First-principles data

Pb2Cd2S3Se (space group R-3m, rhombohedral); MS2; calculated smallest direct gap 1.008 eV
SrCaAuSb (space group F-43m, cubic); evGW0@r²SCAN; calculated smallest direct gap 0.815 eV
Ag2CdSiS4 (space group Pmn21), -2.4% biaxial strain in the (010) plane; v2-sregTM; calculated smallest direct gap 1.283 eV; vs expt.: unstrained Ag2CdSiS4 (Pmn21): band gap = 2.56 eV (powder, diffuse reflectance)
RbMgInCl6 (space group P312, trigonal); r²SCAN+rVV10; calculated smallest direct gap 4.535 eV
Au4BrCl3 (space group Amm2); M05-2X; calculated smallest direct gap 4.729 eV
hexagonal perovskite Ba5Ta4O15, -0.8% uniaxial strain along [1-100]; hybrid DFT (HSE06); calculated smallest direct gap 4.696 eV; total energy per atom referenced to zero strain 0.587 meV/atom; uniaxial tensile stress (negative in compression) -1.646 GPa
CaNbOsGa (space group F-43m, cubic); hybrid DFT (HSE06); calculated smallest direct gap 1.447 eV
PtCl2Br2 (space group P2/m); HSE12; calculated smallest direct gap 2.034 eV
Hf2SnS5Se (space group P3m1); HSE06+D3(BJ); calculated smallest direct gap 2.253 eV
GaAl4As4Sb (space group Imm2, orthorhombic); DFT (LDA); calculated smallest direct gap 1.061 eV
T-YNbO4, +2.4% biaxial strain in the (001) plane, other dimensions held; DFT (r2SCAN); calculated smallest direct gap 4.415 eV; vs expt.: unstrained YNbO4 (C2/c): band gap = 4.1 eV (powder, absorption edge and luminescence excitation)
MgY4Se7 (space group Cm, monoclinic), +2% uniaxial strain along [010]; hybrid DFT (HSE06); calculated smallest direct gap 1.954 eV
tetragonal BaWO4; LDA+U; calculated smallest direct gap 4.775 eV
W3MoS5Se3 (space group P3m1), -0.8% uniaxial strain along [11-20]; TASK; calculated smallest direct gap 1.308 eV
alpha-NaFeO2-type SrHfN2 (space group R-3m, rhombohedral), +2% biaxial strain in the (0001) plane; WC; calculated smallest direct gap 0.855 eV
Sr3As2 (space group P-3m1); hybrid DFT (HSE06); calculated smallest direct gap 1.427 eV
ordered Ge0.125Si0.875 (space group Amm2, orthorhombic); vdW-DF-cx; calculated smallest direct gap 0.594 eV
SrSc2HfO6 (space group R3, rhombohedral); mBEEF; calculated smallest direct gap 5.146 eV
In2SnI4 (space group C2/m, monoclinic), at 1 GPa; hybrid DFT (HSE06); calculated smallest direct gap 1.260 eV
Ca2MgSe3 (space group P-3m1); WC; calculated smallest direct gap 2.588 eV
Ag2CaO4 (space group I4_1/a, tetragonal); DFT (LDA); calculated smallest direct gap 1.115 eV
Au3VSe4 (space group P-43m), +1.5% biaxial strain in the (110) plane; DFT-PBEsol; calculated smallest direct gap 0.705 eV
Pb4S2SeTe (space group P4mm, tetragonal); hybrid DFT (HSE06); calculated smallest direct gap 0.925 eV
Ba2Ca2P2O (space group I4/mmm); hybrid DFT (HSE06); calculated smallest direct gap 1.201 eV